First-principles data

ordered Ta0.4Nb0.6C [Immm, No. 71], -1.5% uniaxial strain along [100] by DFT-PBEsol → average DOS within approximately ±0.2 eV of the Fermi level 0.325 states/eV per atom, strain energy 4.217 meV per atom, applied uniaxial stress (σ > 0 for tension) -8.031 GPa
NiCu5Al2 [R-3m, No. 166] by DFT-PBEsol → average DOS within approximately ±0.2 eV of the Fermi level 0.326 states/eV per atom
VMo3N4 [P-3m1] by LAK → average DOS within approximately ±0.2 eV of the Fermi level 0.416 states/eV per atom
HfNbSi4 [Amm2, No. 38] by DFT-PBEsol → average DOS within approximately ±0.2 eV of the Fermi level 0.442 states/eV per atom
BaCuCoAs2 [I-4m2, No. 119], -2% biaxial strain in the (001) plane by DFT-PBE → average DOS within approximately ±0.2 eV of the Fermi level 0.850 states/eV per atom, spin polarization around the Fermi energy -19.61 %, maximum local spin moment 0.650 μ_B, strain energy 4.258 meV per atom, average in-plane stress (σ_xx + σ_yy)/2 (tensile > 0) -1.505 GPa
HfNb4N5 [Immm, No. 71], at 5 GPa by r2SCAN+rVV10 → average DOS within approximately ±0.2 eV of the Fermi level 0.332 states/eV per atom
Li4Na2HgPb [P4/mmm, No. 123] by BLYP → average DOS within approximately ±0.2 eV of the Fermi level 0.443 states/eV per atom, G_VRH 10.03 GPa, Hill-averaged Young's modulus 26.33 GPa, elastic stiffness c11 50.50 GPa, elastic stiffness c12 0.56 GPa, elastic stiffness c13 17.25 GPa
PbTiS3 [Pm-3m, No. 221], at 6 GPa by WC → average DOS within approximately ±0.2 eV of the Fermi level 0.311 states/eV per atom
Ti3WSi4 [Pmmm, No. 47] by DFT-PBE → average DOS within approximately ±0.2 eV of the Fermi level 0.604 states/eV per atom
L21 Rh2CuSn by rev-vdW-DF2 → average DOS within approximately ±0.2 eV of the Fermi level 0.415 states/eV per atom, ⟨v_F⟩ 4.921 10⁵ m/s
Mn6RuPtN2 [P4/mmm, No. 123], +1.5% biaxial strain in the (001) plane, other dimensions held by DFT-PBE (remark: doubtful) → average DOS within approximately ±0.2 eV of the Fermi level 0.702 states/eV per atom, spin polarization around the Fermi energy 11.11 %, maximum local spin moment 3.174 μ_B
WReSe4, sheet, +2.4% biaxial strain in its plane by r2SCAN+rVV10 → average DOS within approximately ±0.2 eV of the Fermi level 0.320 states/eV per atom
Ni2InSb [P21], at 4 GPa by DFT-PBEsol → average DOS within approximately ±0.2 eV of the Fermi level 0.467 states/eV per atom
tistarite (Ti2O3) by DFT-PBEsol (remark: doubtful) → average DOS within approximately ±0.2 eV of the Fermi level 0.410 states/eV per atom
RuNiAl2 [P4/mmm, No. 123], +3% shear strain between [100] and [001] by revPBE → average DOS within approximately ±0.2 eV of the Fermi level 0.344 states/eV per atom, ⟨v_F⟩ 5.321 10⁵ m/s
AgBSi [P63/mmc, No. 194] by DFT (LDA) → average DOS within approximately ±0.2 eV of the Fermi level 0.143 states/eV per atom
Ag3Cu3Sn2 [Pm], +1.5% uniaxial strain along [010] by DFT-PBE → average DOS within approximately ±0.2 eV of the Fermi level 0.247 states/eV per atom
L12 Pt3Sn [Pm-3m, No. 221] by DFT-PBEsol → average DOS within approximately ±0.2 eV of the Fermi level 0.306 states/eV per atom, ⟨v_F⟩ 3.082 10⁵ m/s, G_VRH 69.50 GPa, Hill-averaged Young's modulus 189.6 GPa, elastic stiffness c11 307.7 GPa, elastic stiffness c12 193.7 GPa
C15 RbBi2 by r2SCAN+D4 (remark: doubtful) → average DOS within approximately ±0.2 eV of the Fermi level 0.643 states/eV per atom
ordered MnHg0.5Cd0.5 [Fm-3m, No. 225], -2.4% uniaxial strain along [111] by DFT-PBE → average DOS within approximately ±0.2 eV of the Fermi level 0.573 states/eV per atom, ⟨v_F⟩ 4.026 10⁵ m/s, maximum local spin moment 3.736 μ_B, strain energy 5.626 meV per atom, applied uniaxial stress (σ > 0 for tension) -4.274 GPa
Cd3S2Te [I4/mmm, No. 139] by DFT (LDA) → average DOS within approximately ±0.2 eV of the Fermi level 0.155 states/eV per atom
Co2Ag2Al3 [Cm, No. 8] by TPSS → average DOS within approximately ±0.2 eV of the Fermi level 0.479 states/eV per atom
MoTi2Al6 [C222] by SCAN → average DOS within approximately ±0.2 eV of the Fermi level 0.869 states/eV per atom
Pb2CuCdO4 [P4/mmm, No. 123] by LDA+U → average DOS within approximately ±0.2 eV of the Fermi level 0.106 states/eV per atom
CoAuCu2Zn4 [Pmmm, No. 47] by DFT-PBE → average DOS within approximately ±0.2 eV of the Fermi level 0.469 states/eV per atom
NiO [Fm-3m], +1.6% biaxial strain in the (110) plane, other dimensions held by DFT-PBE (remark: not the ground state) → average DOS within approximately ±0.2 eV of the Fermi level 0.471 states/eV per atom, ⟨v_F⟩ 2.625 10⁵ m/s, spin polarization around the Fermi energy 11.45 %, maximum local spin moment 1.522 μ_B; vs experiment: unstrained NiO (rocksalt (cubic), antiferromagnetic, Fm-3m): ordered moment 1.77 μB (for Ni)
Y3GaP4 [Pm-3m] by WC (remark: doubtful) → average DOS within approximately ±0.2 eV of the Fermi level 0.302 states/eV per atom
LaNbS4 [I-4m2, No. 119], at 3 GPa by DFT-PBE → average DOS within approximately ±0.2 eV of the Fermi level 0.138 states/eV per atom
Fe5Ni [C2/m] by DFT-PBE → average DOS within approximately ±0.2 eV of the Fermi level 0.848 states/eV per atom, spin polarization around the Fermi energy -44.63 %, maximum local spin moment 2.591 μ_B
AuGaSe2 [P4/nmm, No. 129] by r2SCAN+rVV10 → average DOS within approximately ±0.2 eV of the Fermi level 0.247 states/eV per atom
SnPtSe4 [C2/m, No. 12], +2.4% biaxial strain in the (100) plane by DFT (LDA) → average DOS within approximately ±0.2 eV of the Fermi level 0.219 states/eV per atom
CSi3 [P3m1, No. 156] by rSCAN → average DOS within approximately ±0.2 eV of the Fermi level 0.221 states/eV per atom, ⟨v_F⟩ 5.629 10⁵ m/s